DFT results

PET-OMat-S (machine-learned potential) gives Al3P2Sb (P3m1, #156) (remark: without LO-TO splitting) a highest Γ-point phonon frequency of 417 cm-1.

r²SCAN predicts that ordered Ge0.125Si0.875 (Pm, #6) (remark: without LO-TO splitting) has a highest Γ-point phonon frequency of 507 cm-1.

SevenNet-l3i5 (machine-learned potential) gives rock-salt ScP (Fm-3m) (remark: without LO-TO splitting) a highest Γ-point phonon frequency of 279 cm-1.

RPBE gives anti-CdCl2-type Cs2O (under biaxial strain of -2.25% in the (0001) plane) (remark: doubtful: it relaxed to a cell whose proportions differ from the given one's by over 8%; without LO-TO splitting) a highest Γ-point phonon frequency of 271 cm-1.

Experiment gives unstrained Si (4-layer polytype, P63/mmc) a highest zone-centre phonon of 516 cm⁻¹ (powder, Raman at room temperature). MACE-MPA-0 (machine-learned potential) gives hexagonal diamond Si (P63/mmc) (-2.25% biaxial strain in the (0001) plane, other dimensions held) (remark: without LO-TO splitting) a highest Γ-point phonon frequency of 451 cm-1.

PBEsol gives ZrRbBr3 (P63/mmc, #194) (remark: without LO-TO splitting) a highest Γ-point phonon frequency of 223 cm-1.

GFN1-xTB (tight binding) gives PbSi5C3Ge3 (P3m1) (remark: without LO-TO splitting) a highest Γ-point phonon frequency of 761 cm-1.

LAK gives an atomically thin sheet of C (in-plane uniaxial ε = +2%, ⊥ shortest lattice translation) (remark: without LO-TO splitting) a highest Γ-point phonon frequency of 1569 cm-1.

PET-OMat-S (machine-learned potential) gives Mn2SiTeO7 (Cm, #8) (remark: without LO-TO splitting) a highest Γ-point phonon frequency of 824 cm-1.

r²SCAN predicts that ordered Sc0.5In0.5N (P4/mmm, #123) (remark: without LO-TO splitting) has a highest Γ-point phonon frequency of 523 cm-1.

PBEsol predicts that Hf2Au (I4/mmm) (remark: without LO-TO splitting) has a highest Γ-point phonon frequency of 171 cm-1.

PBE predicts that C15 Al2Sc (Fd-3m, #227) (P = 2.5 GPa) (remark: without LO-TO splitting) has a highest Γ-point phonon frequency of 491 cm-1.

Experiment gives CsCl (Pm-3m) a highest zone-centre phonon of 101 cm⁻¹ (film, far-infrared transmission). PBE predicts that CsCl (Pm-3m, #221) (under biaxial strain of -3% in the (110) plane) (remark: without LO-TO splitting) has a highest Γ-point phonon frequency of 101 cm-1.

In experiments on unstrained CdTe (F-43m), the highest zone-centre phonon is 141 cm⁻¹ (Raman scattering). PBEsol predicts that CdTe ((001) plane strained biaxially by -3%, remaining dimensions unchanged) (remark: without LO-TO splitting) has a highest Γ-point phonon frequency of 160 cm-1.

PET-MAD-S 1.6 (machine-learned potential) predicts that GeGa2Te4 (I-4m2, #119) (remark: without LO-TO splitting) has a highest Γ-point phonon frequency of 203 cm-1.

PBEsol gives Bi2O2Se (I4/mmm, #139) (uniaxial strain ∥ [001]: -0.75%) (remark: without LO-TO splitting) a highest Γ-point phonon frequency of 440 cm-1.